According to DFT-LDA, rock-salt LuS (Fm-3m) has an electronic DOS in a window of about ±0.2 eV centered on the Fermi energy of 0.392 states/eV per atom, an avg. Fermi velocity vF of 9.926 10⁵ m/s, a GH of 55.58 GPa, a VRH-averaged elastic modulus E of 144.8 GPa, a stiffness matrix element C11 of 315.8 GPa and a stiffness matrix element C12 of 25.41 GPa.

At the GGA-PBEsol level, Cs4ZrGeCl12 (R-3m, no. 166) shows a GH of 5.96 GPa, a VRH-averaged elastic modulus E of 15.17 GPa, a stiffness matrix element C11 of 19.88 GPa, a stiffness matrix element C12 of 7.26 GPa and a stiffness matrix element C13 of 6.41 GPa.

At the PBE+U level, Sr2MnAs2O9 (C2/c, no. 15) shows an atomic volume of 13 Å^3/atom.

According to rigid-ion Morse (force field), Mg2SnSiO6 (R3, no. 146) (remark: without LO-TO splitting) has a highest-frequency Γ mode without LO–TO splitting of 830 1/cm.

At the GGA-PBEsol level, B5AsSb4 (R3m, no. 160) shows a cell parameter a of 3.643 angstrom, a c-axis length of 44.60 angstrom, a crystal density of 5.988 g/cm^3 and a mean nearest-neighbour (NN) spacing of 2.201 angstrom.

At the DFT-LDA level, Cs2FeGaS4 (C2) (+1.5% biaxial strain in the (001) plane) (remark: doubtful) shows an electron effective mass m* of 3.26 mₑ.

At the r2SCAN meta-GGA level, SrTaRu2Si2 (strontium tantalum ruthenium silicide) (P4mm, no. 99) shows an electronic DOS in a window of about ±0.2 eV centered on the Fermi energy of 0.609 states/eV per atom.

According to GGA-PBE, Li2TaOsSe6 (lithium tantalum osmium selenide) (R3, no. 146) has a D(EF) of 0.715 states/eV per atom.

According to AM05, Ti3Co3GeSi2 (P-62m, no. 189) has a ΔEf of -0.8 eV/atom.

At the SevenNet-0 (machine-learned potential) level, CsZnCl3 (R-3m) shows a GH of 7.80 GPa, a VRH-averaged elastic modulus E of 20.82 GPa, a stiffness matrix element C11 of 29.66 GPa, a stiffness matrix element C12 of 15.67 GPa, a stiffness matrix element C13 of 12.96 GPa and a stiffness matrix element C33 of 48.44 GPa.

Measurements on unstrained Te (trigonal, P3121) find a band gap of 0.32 eV (quoted from earlier literature). At the r2SCAN+D4 level, trigonal Te (P3_121, no. 152) (+1% biaxial strain in the (0001) plane) shows a calculated lowest direct bandgap of 0.454 eV.

According to PW91, a freestanding sheet of CoCl2 (cobalt chloride) (+1.5% uniaxial strain along a shortest lattice vector) has a maximum spin magnetic moment on a single atom of 2.515 μB, a total energy per atom referenced to zero strain of 0.732 meV/atom and an in-plane uniaxial stress (+ tensile, − compressive) of 0.443 N/m.